Simulation summary

Measurements on Al (Fm-3m) find a volume of 16.60 Å³/atom (diffraction). With DFT (r2SCAN), we obtain for Al (space group P6/mmm) a volume of 16.5 Å³/atom.
Calculations on GaCdPdBa (space group R3m) (uniaxial strain ε = -2% along [0001]) with optB86b-vdW yield a volume of 25.8 Å³/atom.
Calculations on gamma-InSe (space group R3m) (at 6 GPa) with rev-vdW-DF2 yield a volume of 25.8 Å³/atom.
With SG4, we obtain for AlGa<sub>5</sub>N<sub>2</sub>P<sub>4</sub> (space group P3m1) a volume of 17.0 Å³/atom.
With SevenNet-0 (machine-learned potential), we obtain for Sc<sub>2</sub>HgSe<sub>2</sub>Te<sub>2</sub> (space group C2) (under biaxial strain of +1.5% in the (001) plane) a volume of 34.8 Å³/atom.
Calculations on BaSrO4 (space group Cmmm) with WC yield a volume of 15.0 Å³/atom.
With DFT (r2SCAN), we obtain for ordered Hf<sub>0.5</sub>Ti<sub>1.5</sub>Zn (space group P-3m1) (remark: doubtful) a volume of 17.1 Å³/atom.
With hybrid DFT (HSE06), we obtain for Mo<sub>2</sub>VNb<sub>5</sub> (space group C2) (uniaxial strain ε = -4.5% along [100]) a volume of 16.5 Å³/atom.